In experiments on As (R-3m), the volume is 21.30 Å³/atom (4 K, diffraction). According to GGA-PBEsol, rhombohedral As has a volume of 20.9 Å³ per atom.
According to MACE-MPA-0 (machine-learned potential), HfZr2TiSe8 (R3m, no. 160) (at 2 gigapascals) has a volume of 21.1 Å³ per atom.
Experiment gives MnB (Pnma) a volume of 8.59 Å³/atom (300 K, diffraction). According to GGA-PBEsol, FeB-type MnB (Pnma, no. 62) has a volume of 8.1 Å³ per atom.
At the DFT-LDA level, In6P5As (C222, no. 21) ((001)-plane biaxial strain: -2.4%) shows a volume of 24.8 Å³ per atom.